Simulation summary

thallium nickel fluoride (TlNiF₃) in Pm3̄m, at the lattice parameters of TlPdF₃
functional: MACE-MPA-0 (machine-learned potential)
polycrystalline P-wave velocity: 3.003 km s⁻¹
polycrystalline shear wave velocity: 1.751 km s⁻¹
elastic-constant Debye temperature TD: 227.5 K

Si2GeSn in Pmm2, +4.5% biaxial strain in the (001) plane
functional: PBEsol
strain energy Es: 32.70 meV/atom
direction-averaged in-plane stress σip (positive for tension): 4.626 GPa

Cr-Mn-Al compound Cr₂Mn₃Al in P4/mmm, under an applied pressure of 10 GPa
functional: r2SCAN
mean atomic volume: 10.8 A^3/atom

hafnium bismuth arsenide (Hf₂BiAs) in R3̄m
functional: AM05
remark: without LO-TO splitting
highest-frequency Γ mode without LO–TO splitting: 250 cm^-1

alpha-Fe₂O₃ in R3̄c, under an applied pressure of 5 GPa
functional: HLE17
remark: doubtful: the result may owe much to the strain of another method's geometry
theoretical band-gap energy: 0.00 eV
experiment: Fe2O3 (hematite (corundum type), R-3c) at ambient pressure: band gap = 2.0 eV (literature experiment)

Cd₂Zn₃S₃Te₂ in R3m
functional: HSE06
density ρ: 4.984 g cm⁻³
mean nearest-neighbor separation: 2.468 angstrom
unit cell dimension a: 4.176 angstrom
unit cell dimension c: 51.12 angstrom
mean first-shell distance ⟨R⟩ for the Cd site: 2.554 angstrom

Sc2AuGa3 in P3m1
functional: PET-MAD-S 1.6 (machine-learned potential)
mean atomic volume: 18.3 A^3/atom

Ti-Co compound TiCo in Pm3̄m, uniaxial strain ∥ [111]: -1.2%
functional: PBEsol
mean atomic volume: 12.6 A^3/atom

θ-Al₂O₃, uniaxial strain ∥ [100]: +3.6%
functional: BEEF-vdW
harmonic mean of the directional hole effective masses: 4.558 m₀
strain energy Es: 7.159 meV/atom
applied uniaxial stress (σ > 0 for tension): 6.781 GPa

cesium manganese bromide (Cs₂MnBr₄) in I4/mmm
functional: PBEsol
remark: not the ground state
harmonic mean of the directional hole effective masses: 0.480 m₀
GH: 7.29 GPa
Hill Young's modulus EH: 19.24 GPa
c11: 33.68 GPa
c12: 9.15 GPa
c13: 10.44 GPa

Cs₂FeBrF₆ in I4/mmm, AFM, alternating (001) planes
functional: mTASK
theoretical band-gap energy: 2.34 eV

Ir-Pt compound Ir₂Pt in P3̄m1
functional: r2SCAN
c13: 201.6 GPa
c33: 557.3 GPa
c44: 143.5 GPa
VRH Poisson's ratio: 0.294
polycrystalline P-wave velocity: 4.933 km s⁻¹
polycrystalline shear wave velocity: 2.666 km s⁻¹

fergusonite LuNbO4 in C2/c, +2% uniaxial strain along [010]
functional: PBEsol
theoretical lowest direct band-gap energy E_dir: 3.663 eV

Fe-Co-Ni compound Fe₂CoNi₅ in Pmmm
functional: LDA
remark: doubtful: it includes the strain energy of another functional's geometry
formation energy from the elements: -0.06 eV/atom

Ni-Pt-Cu compound NiPtCu₃ in Imm2
functional: r2SCAN+rVV10
mean density of states in a window of roughly ±0.2 eV centred on EF: 0.791 states/eV per atom

Zr2Nb2C3 in C2/m
functional: HISS
theoretical band-gap energy: 0.00 eV

Rh-Fe compound Rh₅Fe in P4/mmm
functional: MACE-MPA-0 (machine-learned potential)
remark: not the ground state
mean atomic volume: 13.9 A^3/atom

Cd2LuPt in Cmcm, on the lattice of Cd2LaPt
functional: HSE06
theoretical band-gap energy: 0.00 eV

molybdenum cobalt nickel silicide (MoCo₂NiSi₅) in Cm
functional: r2SCAN
mean atomic volume: 13.2 A^3/atom

Cs₂RbSbF₆ in Fm3̄m
functional: HSE06
theoretical lowest direct band-gap energy E_dir: 5.302 eV
median energy of optical excitations: 13.73 eV

zirconium vanadium gallium carbide (Zr₃VGa₂C₂) in P3̄m1
functional: OFR2
remark: doubtful: it includes the strain energy of another functional's geometry
formation energy from the elements: -0.71 eV/atom

lead zinc tin sulfide (PbZn₂SnS₄) in Pmmm
functional: r2SCAN
mean density of states in a window of roughly ±0.2 eV centred on EF: 0.184 states/eV per atom

PtLi5 in C2/m, on the lattice of PtAu5
functional: optPBE-vdW
mean density of states in a window of roughly ±0.2 eV centred on EF: 0.395 states/eV per atom

lanthanum nickel sulfide (LaNi₂S₄) in I4₁/a, AFM, alternating (110) planes
functional: HSE06
total magnetic moment per atom: 0.00 μB/atom